DFT results

| crystal | space group | case | method | result | measured |
|---|---|---|---|---|---|
| InGaPSb | Cm | Pb substituting for In (next to 1 P and 3 Sb), 1 in 9 | DFT (r2SCAN) | lattice constant a 14.13 Å; lattice constant b 4.274 Å; lattice constant c 12.10 Å; mean distance from the doped site to its 4 nearest neighbours 2.821 Å; change in volume per atom 1.184 % | - |
| monoclinic Sr2HgO2Br2 | C2/m, no. 12 | In-for-Hg substitution, site fraction 1/4 | hybrid DFT (HSE06) | lattice constant a 12.16 Å; lattice constant b 4.046 Å; lattice constant c 8.117 Å; mean distance from the doped site to its 2 nearest neighbours 2.116 Å; change in volume per atom 0.884 % | - |
| tetragonal HfAgGe2 | P4/nmm, no. 129 | - | DFT (r2SCAN) | lattice constant a 3.842 Å; lattice constant c 9.616 Å; density 10.10 g/cm³; mean distance to the nearest neighbour 2.748 Å; shortest distance between two atoms 2.716 Å | - |
| InGa2AlO6 | R-3 | - | DFT (r2SCAN) | lattice constant a 5.162 Å; lattice constant c 13.64 Å | - |
| rhombohedral Na3GaF6 | R-3, no. 148 | Pb-for-Ga substitution, site fraction 1/4 | DFT (r2SCAN) | lattice constant a 5.690 Å; lattice constant c 14.16 Å; mean distance from the doped site to its 6 nearest neighbours 2.208 Å; change in volume per atom 6.122 % | - |
| stannite Ag2CdGeSe4 | I-42m | Au substituting for Ag, 1 in 10 | DFT (r2SCAN) | lattice constant a 5.896 Å; lattice constant c 12.16 Å; mean distance from the doped site to its 4 nearest neighbours 2.602 Å; change in volume per atom -0.112 % | - |
| tetragonal Ag3AsS4 | I-42m, no. 121 | P-for-As substitution, site fraction 1/5 | DFT (r2SCAN) | lattice constant a 5.714 Å; lattice constant c 11.04 Å; mean distance from the doped site to its 4 nearest neighbours 2.067 Å; change in volume per atom -0.929 % | - |
| Nb2CN | P-6m2 | Cl substituting for C, 1 in 8 | DFT (r2SCAN) | lattice constant a 3.046 Å; lattice constant c 11.17 Å; mean distance from the doped site to its 6 nearest neighbours 2.402 Å; change in volume per atom 2.662 % | - |
| rhombohedral NdAlH6 | R-3m, no. 166 | - | DFT-PBEsol | lattice constant a 6.258 Å; lattice constant c 6.067 Å; density 4.291 g/cm³; mean distance to the nearest neighbour 1.802 Å; mean distance from Nd to its 12 nearest neighbours 2.309 Å | a = 6.385, c = 6.174 Å (powder, diffraction refinement) |
| tetragonal Mg2WPd9 | P4/mmm, no. 123 | Zn-for-Mg substitution, site fraction 1/8 | DFT (r2SCAN) | lattice constant a 3.900 Å; lattice constant c 11.87 Å; mean distance from the doped site to its 12 nearest neighbours 2.773 Å; change in volume per atom -0.335 % | - |
| orthorhombic BeSiN2 | Pna21, no. 33 | Nb-for-Si substitution, site fraction 1/8 | hybrid DFT (HSE06) | lattice constant a 5.067 Å; lattice constant b 5.784 Å; lattice constant c 4.672 Å; mean distance from the doped site to its 4 nearest neighbours 1.981 Å; change in volume per atom 3.369 % | - |
| tetragonal BeOsSi | I4mm, no. 107 | - | DFT (r2SCAN) | lattice constant a 2.990 Å; lattice constant c 7.596 Å | - |
| rhombohedral Al6BAs7 | R3m, no. 160 | Pb-for-Al substitution (site 2 of 6), site fraction 1/24 | DFT (r2SCAN) | lattice constant a 3.955 Å; lattice constant c 68.15 Å; mean distance from the doped site to its 4 nearest neighbours 2.707 Å; change in volume per atom 1.496 % | - |
| orthorhombic GaAl2As3 | Cmc21, no. 36 | - | hybrid DFT (HSE06) | lattice constant a 12.03 Å; lattice constant b 6.942 Å; lattice constant c 6.594 Å; density 4.203 g/cm³; mean distance to the nearest neighbour 2.457 Å; shortest distance between two atoms 2.457 Å | - |
| monoclinic Mn2GeBr6 | C2/m, no. 12 | S-for-Br substitution (next to 2 Ge and 1 Mn), site fraction 1/24 | r2SCAN+rVV10 | lattice constant a 16.79 Å; lattice constant b 3.862 Å; lattice constant c 7.712 Å; mean distance from the doped site to its 3 nearest neighbours 2.422 Å; change in volume per atom -1.410 % | - |
| trigonal Mg2Cd4SeTe5 | P3m1, no. 156 | - | DFT (r2SCAN) | lattice constant a 4.569 Å; lattice constant c 22.29 Å | - |
| monoclinic ordered In0.5Al0.5P0.5Sb0.5 | Cm, no. 8 | - | DFT (r2SCAN) | lattice constant a 27.90 Å; lattice constant b 4.254 Å; lattice constant c 7.375 Å | - |
| cubic Ca3AlO | Pm-3m, no. 221 | Fe-for-Al substitution, 12.5% Fe doping | DFT (r2SCAN) | lattice constant a 4.825 Å; change in volume per atom 0.096 % | - |
| rhombohedral Mn2Cr3GaS8 | R-3m, no. 166 | Fe-for-Mn substitution, site fraction 1/4 | DFT (r2SCAN) | lattice constant a 7.127 Å; lattice constant c 17.54 Å; mean distance from the doped site to its 4 nearest neighbours 2.328 Å; change in volume per atom -1.000 % | - |
| TbPdIn | P-62m | - | DFT-PBEsol | lattice constant a 7.604 Å; lattice constant c 3.816 Å; density 9.912 g/cm³; mean distance to the nearest neighbour 2.852 Å; shortest distance between two atoms 2.745 Å | a = 7.647, c = 3.843 Å (Fe2P type) |
| TaWMo2C4 | P3m1 | N substituting for C (next to 3 Ta and 3 W), 1 in 16 | DFT (r2SCAN) | lattice constant a 2.935 Å; lattice constant c 11.36 Å; mean distance from the doped site to its 6 nearest neighbours 2.227 Å; change in volume per atom -0.349 % | - |
| HgTe | P3221 | Sn substituting for Hg, 1 in 12 | hybrid DFT (HSE06) | lattice constant a 4.606 Å; lattice constant c 10.59 Å; mean distance from the doped site to its 2 nearest neighbours 3.023 Å; change in volume per atom -0.518 % | - |
| tetragonal SrTiPt2Al | I-4m2, no. 119 | - | DFT (r2SCAN) | lattice constant a 4.202 Å; lattice constant c 11.47 Å | - |
| W2SSe3 | Pmm2 | - | r2SCAN+D3(BJ) | lattice constant a 3.264 Å; lattice constant b 12.95 Å; lattice constant c 5.650 Å | - |
| monoclinic Ag4CdGe2S7 | Cc, no. 9 | P-for-S substitution (site 2 of 7), site fraction 1/14 | hybrid DFT (HSE06) | lattice constant a 17.53 Å; lattice constant b 6.876 Å; lattice constant c 10.79 Å; mean distance from the doped site to its 4 nearest neighbours 2.388 Å; change in volume per atom 0.506 % | - |
| ZrCo2P2 | Fmmm | - | DFT (r2SCAN) | lattice constant a 5.227 Å; lattice constant b 5.229 Å; lattice constant c 9.253 Å; density 7.118 g/cm³; mean distance to the nearest neighbour 2.323 Å; mean distance from Zr to its 16 nearest neighbours 2.905 Å | - |
| tetragonal YVO4 | I41/amd, no. 141 | Pd-for-Y substitution, site fraction 1/8 | DFT (r2SCAN) | lattice constant a 7.073 Å; lattice constant c 6.324 Å; mean distance from the doped site to its 8 nearest neighbours 2.362 Å; change in volume per atom -0.924 % | - |
| tetragonal ordered CdSe0.5Te0.5 | I-42d, no. 122 | S-for-Te substitution, site fraction 1/8 | DFT (r2SCAN) | lattice constant a 6.311 Å; lattice constant c 12.57 Å; mean distance from the doped site to its 4 nearest neighbours 2.596 Å; change in volume per atom -2.013 % | - |
| tetragonal ordered MgSn0.5Si0.5As2 | I-4, no. 82 | - | hybrid DFT (HSE06) | lattice constant a 5.998 Å; lattice constant c 11.34 Å; density 4.030 g/cm³; mean distance to the nearest neighbour 2.458 Å; shortest distance between two atoms 2.360 Å | - |
| Ag7Al | Pmmm | - | DFT (r2SCAN) | lattice constant a 2.922 Å; lattice constant b 5.850 Å; lattice constant c 7.960 Å | - |
| C15 SmRh2 | - | Cu-for-Rh substitution, 25% Cu doping | DFT-PBEsol | lattice constant a 7.442 Å; mean distance from the doped site to its 6 nearest neighbours 2.581 Å; change in volume per atom -2.083 % | - |
| Na2CdTiO4 | I-4 | - | DFT (r2SCAN) | lattice constant a 5.097 Å; lattice constant c 9.226 Å | - |